Q: What does PET-OMAD-S (machine-learned potential) give for Nb$_{2}$GaC (R3m, rhombohedral)?
A: The Voigt–Reuss–Hill shear modulus is 98.15 GPa, the Young's modulus (Voigt–Reuss–Hill average) is 247.2 GPa, the elastic constant C$_{11}$ is 285.6 GPa, the elastic constant C$_{12}$ is 92.53 GPa, the elastic constant C$_{13}$ is 125.6 GPa and the elastic constant C$_{33}$ is 285.2 GPa.

Task: estimate the PET-OMat-S (machine-learned potential) result for RuIr$_{3}$ (Pm$\bar{3}$m, cubic).
Answer: Voigt–Reuss–Hill shear modulus 217.9 GPa, Young's modulus (Voigt–Reuss–Hill average) 534.5 GPa, elastic constant C$_{11}$ 546.7 GPa, elastic constant C$_{12}$ 214.9 GPa, elastic constant C$_{44}$ 261.5 GPa and VRH Poisson's ratio 0.226

Task: estimate the AM05 result for Cs3K2AgSb2 (R-3m).
Answer: electron effective mass m* 0.17 m₀

Q: What does rev-vdW-DF2 give for ordered Sr$_{0.5}$Ca$_{0.5}$P$_{2}$O$_{4}$ (Cm, monoclinic)?
A: The cell volume per atom is 15.7 A^3/atom.

Q: What does PBEsol give for ordered Sn$_{0.5}$Ge$_{0.5}$O$_{2}$ (Cm, monoclinic)?
A: The cell volume per atom is 12.5 A^3/atom.

As measured, CaPtO3 (Cmcm) has a volume of 11.40 Å³/atom (diffraction).
Q: What does PBEsol give for post-perovskite CaPtO$_{3}$?
A: The cell volume per atom is 11.3 A^3/atom.

Q: What does CHGNet 0.3.0 (machine-learned potential) give for Au$_{2}$Co$_{2}$TeO$_{6}$ (C2/m, monoclinic) (+1.5% biaxial strain parallel to (010))?
A: The cell volume per atom is 14.6 A^3/atom.

Task: estimate the PBEsol+DMFT result for Sr$_{3}$Mo$_{2}$Se$_{7}$ (I4/mmm, tetragonal).
Answer: largest lasting magnetic moment of any d shell in the paramagnetic regime 1.321 μ_B, maximum short-time (τ = 0) d-shell moment 2.163 μ_B and effective mass enhancement 2.043

Task: estimate the HSE06 result for Cs2KYBr6 (I4/mmm).
Answer: calculated band gap 5.46 eV

Task: estimate the r2SCAN result for KGaBr$_{6}$ (P1, triclinic) (ε = -3% along [001], all other strain components zero) (remark: doubtful).
Answer: hole effective mass (harmonic mean over directions) 2.465 m₀

Task: estimate the OFR2 result for ordered Hf$_{0.6}$Ti$_{0.4}$Se$_{1.8}$Te$_{0.2}$ (P3m1, trigonal) (remark: doubtful: the average over energy may be far from the value at the Fermi level itself, and can even change the other way).
Answer: density of states N(E) averaged over approximately E$_{F}$ ± 0.4 eV 0.234 states/eV per atom

Q: What does MACE-MPA-0 (machine-learned potential) give for Ta$_{3}$Co$_{2}$Cu (P4/mmm, tetragonal) (remark: without LO-TO splitting)?
A: The highest phonon wavenumber at q = 0 (without LO–TO splitting) is 207 cm^-1.